Q: What does DFT (PBEsol) give for Pd6ZrSi4 (No. 187)?
A: The electronic DOS in a window of about ±0.4 eV centered on the Fermi energy is 0.397 states/eV per atom.

Task: estimate the DFT (PBEsol) result for Ag replacing Au (AgAu) (6-fold site) in In2CuAu7Sb2 (No. 69) (1-in-14 replacement).
Answer: substitution energy 0.53 eV

Task: estimate the r2SCAN meta-GGA result for a (100)-oriented SnPd7Ge2 surface (No. 139) (thickness t = 8.0 Å).
Answer: electron work function 4.56 eV

Q: What does HSE06 hybrid DFT give for Te substituting for Mo in wolframite-type MgMoO4 (P2/c) (1 in 4)?
A: The calculated widest DOS gap near the Fermi level EF is 4.141 eV and the calculated energy separation between the highest filled and lowest empty states is 4.141 eV.
Measurements on undoped MgMoO4 (C2/m) find a band gap of 4.97 eV (single crystal, optical absorption edge).

Task: estimate the r2SCAN+D4 result for a neutral missing Zn atom (VZn) (next to 4 Se) in Zn4CdSSe4 (No. 119) (supercell size: 30 atoms, reference: pure elements) (remark: doubtful: it includes the strain energy of another functional's geometry).
Answer: E_form 3.90 eV

Q: What does rev-vdW-DF2 give for Li3As (P63/mmc)?
A: The calculated electronic band gap is 0.64 eV.

Task: estimate the MACE-MPA-0+D3(BJ) (machine-learned potential) result for Al2GaLaO6 (No. 2).
Answer: heat of formation -3.02 eV atom⁻¹

Task: estimate the DFT (PBEsol) result for Hf4Rh3Zn (I4/mmm).
Answer: electronic DOS in a window of about ±0.4 eV centered on the Fermi energy 0.738 states/eV per atom

Task: estimate the DFT (PBEsol) result for In substituting for Sn in Cs2SnHgBr6 (Fm-3m) (1 in 4) (remark: doubtful: the k-mesh, or the interpolation on it, may be too coarse).
Answer: substitution energy -0.32 eV

Q: What does r2SCAN meta-GGA give for TaV4Mo5 (P4/mmm)?
A: The calculated electronic band gap is 0.00 eV.

Q: What does DFT (PBEsol) give for Gd replacing Y (GdY) (14-fold site) in Y3CTe (No. 63) (1-in-18 replacement) (remark: doubtful)?
A: The net spin magnetization integrated over the cell is 7.738 μ_B.

Task: estimate the PET-OMAD-S (machine-learned potential) result for a neutral missing Ti atom (VTi) (next to 6 N) in TaTi3C2N2 (No. 166) (supercell size: 32 atoms, reference: pure elements).
Answer: E_form 4.39 eV

Q: What does PBE0 give for Y replacing Hf (YHf) in baddeleyite-type hafnia (x_Y = 12.5%)?
A: The calculated energy separation between the highest filled and lowest empty states is 0.000 eV.

Task: estimate the r2SCAN+SOC result for Ta2TiZrSi8 (No. 25).
Answer: electronic DOS in a window of about ±0.4 eV centered on the Fermi energy 0.373 states/eV per atom

Q: What does DFT (PBEsol) give for Au3SrBa (No. 38)?
A: The heat of formation is -0.68 eV atom⁻¹.

Q: What does optB88-vdW give for Pd replacing Ni (PdNi) in Ni2Pt2GeSi (No. 99) (1-in-8 replacement) (remark: doubtful: it includes the strain energy of another functional's geometry)?
A: The substitution energy is 0.23 eV.

Task: estimate the rev-vdW-DF2 result for BiSb5Se9 (No. 8).
Answer: volume per atom 27.5 A^3/atom

Task: estimate the HSE06 hybrid DFT result for the (100) surface of SrIn2I4 (C2/m) (6.1 Å film).
Answer: calculated electronic band gap 3.17 eV

Task: estimate the optB88-vdW result for a neutral O vacancy (4-fold site) in BiFeAl2O6 (R3) (40-atom cell, from the pure elements) (remark: not the ground state; doubtful: it includes the strain energy of another functional's geometry).
Answer: E_form 3.52 eV

Q: What does HISS give for a (100)-oriented Sn3Ge4 surface (No. 12) (H-terminated 14.1 Å slab) (remark: doubtful: this k-mesh is coarse for a metal)?
A: The ionisation energy is 4.74 eV.

Task: estimate the rev-vdW-DF2 result for B replacing N (BN) in delta′-niobium nitride (1-in-18 replacement).
Answer: electronic DOS in a window of about ±0.4 eV centered on the Fermi energy 0.270 states/eV per atom

Task: estimate the LC-ωPBE result for Mo substituting for Re (7-fold site) in ReI3 (P21/m) (1 in 6) (remark: doubtful: the cells may be in different spin or electronic states, so their differences needn't come from the stated change).
Answer: calculated widest DOS gap near the Fermi level EF 5.534 eV, calculated energy separation between the highest filled and lowest empty states 5.534 eV and maximum site-projected spin moment 0.935 μ_B

Task: estimate the HSE06 hybrid DFT result for FeCsF4 (No. 129) (remark: not the ground state).
Answer: calculated widest DOS gap near the Fermi level EF 3.595 eV, calculated energy separation between the highest filled and lowest empty states 3.595 eV and maximum site-projected spin moment 4.050 μ_B

Q: What does r2SCAN+rVV10 give for neutral Se on the W site (SeW) (site 2 of 2) in W3NbS6Se2 (No. 187) (36-atom supercell)?
A: The mean radial displacement of the defect's first coordination shell (positive outward) is 0.128 Å and the maximum host-atom displacement is 0.175 Å.